Calculated properties

MnNi4 (Cmmm)
functional: r2SCAN meta-GGA
largest atomic moment: 3.54 μB
magnetisation: 1.33 T
size of the spin polarisation at Fermi level: 45 %
lead of parallel spins over the best other order: 32 meV per magnetic atom
measured: Ni0.8Mn0.2 (alloy): ordered moment = 0.98 μB (for Mn, 96 K, in 20 kOe field, neutron diffuse scattering), saturation moment per atom = 0.43 μB (96 K, at elevated temperature, not extrapolated to 0 K, magnetization)

CrRbF5 (Pmc2_1)
functional: r²SCAN+U
largest atomic moment: 1.59 μB
magnetisation: 0.00 T
lead of parallel spins over the best other order: -4 meV per magnetic atom

VNb4O12 (P1)
functional: r²SCAN+U
remark: the magnetic order is undecided
largest atomic moment: 0.76 μB
magnetisation: 0.05 T
lead of parallel spins over the best other order: 0.0 meV per magnetic atom

Co2HfGa (Fm-3m)
functional: r2SCAN meta-GGA
largest atomic moment: 1.21 μB
magnetisation: 0.00 T
size of the spin polarisation at Fermi level: 0.00 %
lead of parallel spins over the best other order: -54 meV per magnetic atom
measured: saturation moment per atom = 0.15 μB

Mn3GeC (R-3m)
functional: revTPSS
largest atomic moment: 1.50 μB
magnetisation: 0.00 T
size of the spin polarisation at Fermi level: 0.00 %
lead of parallel spins over the best other order: -33 meV per magnetic atom

mullite-type Fe4Bi2O9
functional: r²SCAN+U
largest atomic moment: 3.95 μB
magnetisation: 0.00 T
lead of parallel spins over the best other order: -191 meV per magnetic atom
measured: ordered moment = 3.73 μB (single crystal, for Fe, 15 K, single-crystal neutron diffraction)

BaLa8CoSi6O26 (P3)
functional: r2SCAN meta-GGA
remark: the magnetic order is undecided
largest atomic moment: 2.64 μB
magnetisation: 0.06 T
lead of parallel spins over the best other order: 0.0 meV per magnetic atom

vanadyl difluoride (Cc)
functional: r²SCAN+U
largest atomic moment: 0.74 μB
magnetisation: 0.00 T
lead of parallel spins over the best other order: -5 meV per magnetic atom

Ir2Cr2C (R-3m)
functional: r2SCAN meta-GGA
largest atomic moment: 0.85 μB
magnetisation: 0.00 T
size of the spin polarisation at Fermi level: 0.00 %
lead of parallel spins over the best other order: -17 meV per magnetic atom

Be3Co (I4/mmm)
functional: r2SCAN meta-GGA
largest atomic moment: 1.07 μB
magnetisation: 0.35 T
size of the spin polarisation at Fermi level: 99 %
lead of parallel spins over the best other order: 13 meV per magnetic atom

ZrFeSbO6 (P4_2nm)
functional: r²SCAN+U
largest atomic moment: 4.06 μB
magnetisation: 0.00 T
lead of parallel spins over the best other order: -9 meV per magnetic atom

Al4Co2Mn (I4/mmm)
functional: r2SCAN meta-GGA
largest atomic moment: 3.00 μB
magnetisation: 0.17 T
size of the spin polarisation at Fermi level: 35 %
lead of parallel spins over the best other order: 10 meV per magnetic atom

AgPbF6 (P-1)
functional: r2SCAN meta-GGA
remark: the magnetic order is undecided
largest atomic moment: 0.60 μB
magnetisation: 0.10 T

W3CuY4Ra8O24 (I4/mmm)
functional: r²SCAN+U+rVV10
largest atomic moment: 0.71 μB
magnetisation: 0.00 T
lead of parallel spins over the best other order: -8 meV per magnetic atom

IrNi2Eu2 (Immm)
functional: r2SCAN meta-GGA
largest atomic moment: 6.73 μB
magnetisation: 1.65 T
size of the spin polarisation at Fermi level: 63 %
lead of parallel spins over the best other order: 38 meV per magnetic atom

Sr2YOsO6 (P4/mnc)
functional: r2SCAN meta-GGA
largest atomic moment: 1.36 μB
magnetisation: 0.00 T
lead of parallel spins over the best other order: -68 meV per magnetic atom
measured: Sr2YOsO6 (P21/c): ordered moment = 1.91 μB (for Os, by neutron diffraction)